When cubic BaF2 (space group Fm-3m) is calculated with GW (G0W0 from r2SCAN), the computed band gap is 9.8 eV. Experiment gives it a band gap of 10.6 eV.
When the tin lead sulfide SnPbS4 (space group P3m1) (1 + 1 superlattice) is calculated with HLE16, the computed band gap is 0.9 eV.
When the hafnium zirconium molybdenum telluride HfZrMoTe6 (space group P3m1) is calculated with PBEsol+DMFT, the computed band gap is 0.0 eV.
We ran DFT (LDA) on intermetallic ZrPd6Pt2 (space group Immm) and found that its computed band gap is 0.0 eV.
When chalcopyrite MgSiP2 is calculated with HSE12, the computed band gap is 2.2 eV. When MgSiP2 (I-42d) is measured, the band gap is 2.34 eV (chalcopyrite, UV-vis-NIR transmittance).
We ran MGGAC on ferroelectric LiNbO3 (space group R3c) and found that its computed band gap is 4.2 eV. Measurements on it find a band gap of 4.09 eV (UV absorption edge).
When the sodium lithium silver iodide NaLi2AgI4 (space group I-42m) is calculated with r2SCAN+D4, the computed band gap is 3.7 eV.
We ran r2SCANh on NaSrP (space group F-43m) and found that its computed band gap is 2.5 eV.
We ran DFT (LDA) on Al4As3Sb (space group Pmm2) (+0.5% biaxial strain in the (001) plane) and found that its computed band gap is 0.8 eV.
When the magnesium zinc sulfide MgZn2S3 (space group I-4m2) is calculated with PBEsol+D3, the computed band gap is 2.5 eV.
We ran HSE12s on the sodium bismuth indium selenide Na2BiInSe4 (space group P2/m) and found that its computed band gap is 1.3 eV.
When CO2 (space group R-3c) is calculated with HISS, the computed band gap is 9.5 eV.